Calculated properties

Within HSE06, ScGa₂AlN₄ (No. 10) is found to have a computed energy gap of 2.60 eV.
C54-titanium disilicide (100) (thickness t = 6.0 Å) was studied in optB88-vdW, where its computed energy gap equals 0.00 eV. As measured, bulk TiSi2 (Fddd) has a band gap of 0 eV (a metal, no gap).
Within rev-vdW-DF2, SnPb₃O₄ (No. 107) is found to have a computed energy gap of 0.93 eV.
Within r2SCAN, AlN (aluminum nitride) is found to have a computed energy gap of 4.91 eV. Experimentally, AlN (P63mc) has a band gap of 6.2 eV (wurtzite, 300 K, direct).
The (100) surface of Hf2Pd (I4/mmm) (4.9 Å film) was studied in PBEsol, where its computed energy gap equals 0.00 eV.
TaNbW₂O₈ (010) (No. 35) (thickness t = 3.5 Å) was studied in PBE, where its computed energy gap equals 0.00 eV.
Within HSE06, ordered Sc₀.₅Ga₀.₅N (112̄0) (No. 156) (thickness t = 6.7 Å) is found to have a computed energy gap of 2.99 eV.
Within HSE06, ordered Mg₀.₅Zn₀.₅O (No. 160) is found to have a computed energy gap of 3.39 eV. As measured, Mg0.5Zn0.5O (alloy, P63mc) has a band gap of 4.5 eV (film).
The (11-20) surface of CdHgTe2 (P3m1) (4.6 Å film) was studied in PBEsol+D3(BJ), where its computed energy gap equals 2.21 eV.
Within r2SCAN, W₂HfSnS₈ (No. 12) is found to have a computed energy gap of 0.00 eV.
Within r2SCAN, Ti₂Pt₂GeSi (No. 160) is found to have a computed energy gap of 1.09 eV.
ordered Mg₀.₂₅Zn₀.₇₅O (010) (No. 8) (thickness t = 8.1 Å) was studied in HSE06@PBE, where its computed energy gap equals 3.48 eV. As measured, Mg0.25Zn0.75O (alloy, wurtzite, P63mc) has a band gap of 3.8 eV (film, 300 K, optical absorption).